First-principles data

Task: estimate the DFT-LDA result for CoPd2Ni [P4/mmm] (-1.5% biaxial strain in the (110) plane).
Answer: magnetic moment per atom 0.82 μ_B/atom

Q: What does DFT (PBEsol) give for Ag4 Hf1 S4 [I-42m]?
A: The CBM effective mass is 0.30 m_0.

Q: What does SevenNet-l3i5 (machine-learned potential) give for Pt4GeSi3 [Pmn21] (+1.2% biaxial strain in the (010) plane)?
A: The E_strained − E_unstrained is 1.617 meV per atom and the average in-plane stress (tensile positive) is 1.366 GPa.

Q: What does DFT (PBE) give for Al3 Co1 Cu2 [P4mm] (at 1.5 GPa)?
A: The unit cell dimension a is 2.760 angstrom, the c is 10.55 angstrom, the mass density is 5.517 g/cm3 and the mean distance to the closest neighbouring atom is 2.530 angstrom.

Task: estimate the PBE+D3(BJ) result for Mo1 Re1 S2 Te2 [P3m1].
Answer: mean density of states in a window of roughly ±0.2 eV centred on E_F 0.425 states/eV per atom

Q: What does DFT (PBEsol) give for Bi2 O6 Pb1 Ti1 [R3]?
A: The directional harmonic mean hole mass ⟨1/m_h*⟩⁻¹ is 1.063 m_0, the Voigt–Reuss–Hill shear modulus is 17.57 GPa, the Hill-averaged Young's modulus is 49.33 GPa, the C11 is 160.7 GPa and the C12 is 136.0 GPa.

Q: What does DFT (PBEsol) give for In1 N3 Sc1 Y1 [C2/m]?
A: The theoretical minimum direct band gap is 1.466 eV.

Q: What does DFT-LDA give for ordered Co2In0.5Al0.5 [P-6m2]?
A: The ΔH_f is 0.06 eV per atom.

Task: estimate the DFT (PBE) result for H2 Mg1 Mo1 O5 [P-1].
Answer: unit cell dimension a 5.743 angstrom, cell length b 5.866 angstrom, c 6.999 angstrom, mass density 3.050 g/cm3, mean distance to the closest neighbouring atom 1.542 angstrom and shortest Mg nearest-neighbour distance 2.061 angstrom
In experiments on it, a = 5.662, b = 5.861, c = 6.869 Å (diffraction, on the paper's own axes).

Q: What does DFT (PBEsol) give for ordered Hg0.5Zn0.5S0.5Se0.5 [P3m1] (remark: without LO-TO splitting)?
A: The highest Γ-point phonon frequency is 311 cm⁻¹.

Task: estimate the DFT (PBE) result for Zr2TiN3 [C2/m] (C2/m order with 44% unlike pairs).
Answer: mean density of states in a window of roughly ±0.4 eV centred on E_F 0.376 states/eV per atom

Task: estimate the DFT (PBEsol) result for NiHg [Pm-3m].
Answer: unit cell dimension a 3.098 angstrom, mass density 14.48 g/cm3 and mean distance to the closest neighbouring atom 2.683 angstrom
As measured, NiHg (AuCu (L1_0) type, P4/mmm) has a density of 15.4 g/cm³ (X-ray density, X-ray diffraction).

Q: What does PBE+U give for O7 Sb2 Sr1 V2 [R32]?
A: The theoretical E_g sampled on the k-grid (possibly larger than the full-zone gap, set to 0 when less than 0.1 eV) is 2.15 eV.

Q: What does PET-OMat-S (machine-learned potential) give for Mn1 S3 Y1 [Pm-3m]?
A: The Voigt–Reuss–Hill shear modulus is 25.88 GPa, the Hill-averaged Young's modulus is 67.79 GPa, the C11 is 112.9 GPa, the C12 is 32.66 GPa and the C44 is 19.16 GPa.

Q: What does DFT (PBE) give for AgCuCoGe [F-43m] (at 10 GPa)?
A: The mean density of states in a window of roughly ±0.2 eV centred on E_F is 0.657 states/eV per atom and the mean magnitude of the group velocity on the Fermi surface is 4.613 10⁵ m/s.

Task: estimate the DFT (PBEsol) result for ordered Cd0.5Hg0.5Se [R3m].
Answer: mean atomic volume 28.5 Å3/atom

Task: estimate the GFN1-xTB (tight binding) result for ordered MoS1.5Se0.25Te0.25 [Pm] (at 2 GPa) (remark: doubtful: it relaxed to a cell whose proportions differ from the given one's by over 8%).
Answer: CBM effective mass 0.89 m_0

Q: What does SevenNet-0 (machine-learned potential) give for Hf1 N2 Nb1 [P-6m2] (-1% uniaxial strain along [11-20])?
A: The mean atomic volume is 11.2 Å3/atom.

Q: What does DFT (PBEsol) give for Mn3WSb4 [P2/m]?
A: The mean density of states in a window of roughly ±0.2 eV centred on E_F is 0.870 states/eV per atom, the spin polarisation near the Fermi level is -29.23 % and the maximum site-projected spin moment is 2.854 μB.

Task: estimate the GFN1-xTB (tight binding) result for Al5P4As [I-4] (+2.4% uniaxial strain along [001]).
Answer: mean atomic volume 21.6 Å3/atom

Task: estimate the MACE-MPA-0 (machine-learned potential) result for NaCl-type SnSe.
Answer: bulk modulus B 48 GPa
In experiments on SnSe (alpha-SnSe, GeS type, orthorhombic Pnma), the bulk modulus is 31.1 GPa (synchrotron powder XRD in DAC).

Q: What does HSE06 hybrid DFT give for Mn2 O6 Sn1 Ti1 [R3]?
A: The theoretical E_gap is 2.74 eV.

Task: estimate the DFT (PBE) result for Ge1 O3 Ti1 [I4/m] (at 0.5 GPa).
Answer: directional harmonic mean hole mass ⟨1/m_h*⟩⁻¹ 1.104 m_0

Task: estimate the DFT (PBEsol) result for ordered AlP0.5As0.25Sb0.25 [Pmm2] (at 3 GPa).
Answer: theoretical minimum direct band gap 0.563 eV